Co9NbTaTi [#38], neutral cobalt vacancy (VCo) (next to 8 Co, 2 Nb and 2 Ta), 24-atom supercell, referenced to the pure elements | PBEsol (remark: doubtful: the cells may differ in a second way, such as a distortion that only some of them made, so their differences needn't come from the stated change) | E_f: 2.08 eV
orthorhombic AgCNS [#58] | HSE06 (remark: doubtful: the cell isn't fully relaxed) | computed largest energy gap near the Fermi level: 3.425 eV | computed ε(lowest unoccupied) − ε(highest occupied): 3.425 eV [expt.: AgCNS (C2/c): band gap 3.4 eV (powder, nanostructure, diffuse reflectance)]
copper germanide [#194] | HSEsol | average DOS within approximately ±0.4 eV of the Fermi level: 0.212 states/eV per atom
Ga4In2S3Te3, two-dimensional (2D) nanosheet | PBEsol+D3 | computed largest energy gap near the Fermi level: 1.337 eV | computed ε(lowest unoccupied) − ε(highest occupied): 1.337 eV
silver selenate [#70], (001) surface plane, thickness t = 6.3 Å | r2SCAN+D3(BJ) | CBM depth below vacuum: 5.30 eV
Ca2PbSrTe4 [#10], neutral hydrogen interstitial (H_i), 32-atom supercell | r²SCAN | net spin magnetic moment per cell: 1 μB | maximum spin magnetic moment on a single atom: 0.330 μB
As2LaU [#123], (110) surface plane, thickness t = 11.8 Å | PBEsol | work function Φ: 3.42 eV
Au3CoNi2Sn6 [#12], (100) surface plane, thickness t = 12.7 Å | MACE-MPA-0 (machine-learned potential) | specific surface energy: 0.93 J/m^2
Fe2Ni3Pt5 [#123], (110) surface plane, thickness t = 7.6 Å | EAM (force field) | specific surface energy: 2.56 J/m^2
Ge3Si2Sn3 [#6], substitutional thallium on the tin site (TlSn) (next to 2 Ge, 1 Si and 1 Sn), sublattice concentration 1/12 | LDA | average DOS within approximately ±0.4 eV of the Fermi level: 0.147 states/eV per atom
Ni2Se3Te [#166] | rVV10 | average volume per atom: 21.2 Å³/atom
GeSY [#129], (101) surface plane, thickness t = 13.7 Å | r²SCAN | average nearest-neighbour interatomic distance: 2.650 Å | vertical distance between the film's topmost and bottommost nuclei: 13.35 Å | smallest interatomic separation: 2.496 Å